DFT results

Crystal  Symmetry  Method  Average volume per atom [Å³/atom]  lab value
Cs3Al4Rh2F21  C2221  r²SCAN+rVV10  14.5  -
NiS2 (nickel disulfide)  Pnnm  HSE06+D3  15.4  NiS2 (Pa-3): volume = 15.24 Å³/atom (135 K, diffraction)
YCr3(BO3)4  R32  GGA-PBE  9.9  -
VB2N2  P63/mmc  r²SCAN  7.2  -
Ag2TeS3  Cc  GGA-PBE  24.7  volume = 22.90 Å³/atom (diffraction)
Ti2RhIrBi2  I-42d  r²SCAN+D4  20.2  -
SrBiO3  P21/c  HSE  15.4  volume = 15.38 Å³/atom (diffraction)
Rb3As7  P21  r²SCAN+rVV10  33.2  Rb3As7 (P21/c): volume = 33.38 Å³/atom (diffraction)
NaBeSb  P213  r²SCAN  24.0  NaBeSb (P63/mmc): volume = 23.10 Å³/atom (diffraction)
CsAuHg  F-43m  GGA-PBE  44.1  -
GdNb3Mo2H4  P4/mmm  r²SCAN  12.4  -
Ba2MnScO5  Pmc21  r²SCAN+U  14.9  -
stannite Cu2HgGeTe4  I-42m  r²SCAN  28.7  -
BiScO2Cl2  P4mm  r²SCAN+rVV10  17.2  -
LiMgPdCu  P4/nmm  GGA-PBEsol  13.8  -
CeAsTe  Pnma  r²SCAN  28.0  -
OsO2 (osmium dioxide)  P21/c  r²SCAN  10.7  OsO2 (P42/mnm): volume = 10.75 Å³/atom (diffraction)
Ni3Te2  P21/m  GGA-PBE  17.7  volume = 17.41 Å³/atom (diffraction)
NbRhB  P-62m  r²SCAN  12.3  -
Ta9Os5Rh2Ir4  I-4  GGA-PBE  16.0  -
Ru2SiSe4  Fd-3m  r²SCAN  20.1  -
Ca2CdWO6  P21/c  r²SCAN  12.6  -
Mn2FeMoO6  P1  r²SCAN+U  11.2  -
Pb3SnO2F4  P21/m  GGA-PBE  20.1  -